Computed values

With PET-OMat-S (machine-learned potential), we obtain for ordered Sc0.5In0.5N in P4/mmm a volume of 12.3 Å³ per atom.
With DFT (PBEsol), we obtain for a neutral missing germanium atom (site 1 of 2) in ordered Ge1.5Si1.5N4 in C2 (28-atom supercell) a calculated widest gap near the Fermi level of 2.286 eV and a calculated gap between filled and empty levels of 0.000 eV.
Calculations on a sheet of ordered SnS0.5Se1.5 in Cm (2-layer-thick film) with TPSS yield a calculated band gap of 0.87 eV.
With DFT (PBE), we obtain for the (100) surface of CrPAs in C2/m (10.9 Å film) (remark: doubtful) a density of states within about 0.2 eV of the Fermi level of 0.537 states/eV per atom.
Calculations on TiMgO3 in P4mm with DFT (PBEsol) yield a lattice constant a of 3.687 Å, a density of 3.264 g/cm³, a mean distance to the nearest neighbour of 1.877 Å and a mean distance from Mg to its 8 nearest neighbours of 2.475 Å. Measurements on TiMgO3 (hexagonal, R-3) find a density of 3.91 g/cm³.
With MACE-MPA-0 (machine-learned potential), we obtain for a neutral native aluminum interstitial in ordered In0.5Al0.5As0.5Sb0.5 in Pmm2 (pure-element reservoirs, 32-atom supercell) a formation energy of 1.82 eV.
With SevenNet-0+D3(BJ) (machine-learned potential), we obtain for a sheet of InGaSSe in R3m (2 layers) a cleavage energy of 0.29 J/m².
With DFT (PBE), we obtain for TaTi4C5 in R-3m a density of states within about 0.4 eV of the Fermi level of 0.211 states/eV per atom.
With DFT (PBE), we obtain for a neutral missing carbon atom (next to 4 Zr) in ZrSiC2 in P3m1 (pure-element reservoirs, 32-atom supercell) a formation energy of 1.37 eV.
With revPBE, we obtain for a (010)-oriented ordered Sn0.5Ge0.5Te surface in Cm (8.6 Å thin film) an ionization potential of 4.63 eV.
With DFT-LDA, we obtain for a sheet of alpha-SnSe (2-layer-thick film) an electron affinity of 3.94 eV. Measurements on SnSe (orthorhombic (GeS-type, Pnma)) find an electron affinity of 4.03 eV ((100) face, photoemission plus optical absorption).
Calculations on a (001)-oriented AlLiO2 surface in P41212 (6.3 Å thin film) with rigid-ion Morse (force field) yield a surface energy of 1.98 J/m².
Calculations on a (10-10)-oriented NiRu surface in R-3m (4.5 Å thin film) with r2SCAN meta-GGA yield a density of states within about 0.2 eV of the Fermi level of 1.884 states/eV per atom.
With DFT (PBEsol), we obtain for the (010) surface of W4Mo in Fmmm (8.9 Å film) a work function of 4.91 eV.
With DFT (PBE), we obtain for the (001) surface of ZnS in P42/mnm (11.4 Å film) an electron affinity of 3.61 eV. When ZnS (phase not stated) is measured, the electron affinity is 3.8 eV.
With DFT (PBE), we obtain for a (10-10) film of TaN (≈8-Å-thick layer) a work function of 4.32 eV.
Calculations on a (010)-oriented GaAgAsBr surface in Cc (4.2 Å thin film) with DFT (PBEsol) yield an ionization potential of 5.69 eV.
Calculations on a (100)-oriented Ni2BaPAs surface in I4mm (5.9 Å thin film) with DFT (PBEsol) yield a work function of 3.37 eV.
Calculations on a neutral tungsten-on-molybdenum antisite defect (site 1 of 2) in ordered W0.4Mo0.6N in P-6m2 (40-atom supercell) with DFT (PBEsol) yield a density of states within about 0.4 eV of the Fermi level of 0.538 states/eV per atom.
With DFT (PBEsol), we obtain for the (11-20) surface of GaAl3O6 in R-3 (9.7 Å film) an ionization potential of 7.43 eV.
Calculations on Mg2SnPbO4 in I4mm with r2SCAN+D3(BJ) (remark: doubtful: it includes the strain energy of another functional's geometry) yield an energy of mixing from Sn3PbO4 and Mg3PbO4 in the I4mm structure of 18.55 meV/atom.
Calculations on a nitrogen-for-oxygen substitution in rutile-type ZrO2 (substituted fraction x = 1/16) with DFT (PBEsol) (remark: doubtful) yield a largest spin moment on one atom of 0.490 μB.
Calculations on Mo3VN4 in P-3m1 with DFT (PBE) yield a lattice constant a of 2.844 Å and a lattice constant c of 11.18 Å.
Calculations on InLiO2 in R-3m with DFT (PBEsol) yield a lattice constant a of 3.176 Å, a lattice constant c of 14.96 Å, a density of 5.865 g/cm³, a mean distance to the nearest neighbour of 2.206 Å and a mean distance from In to its 6 nearest neighbours of 2.194 Å.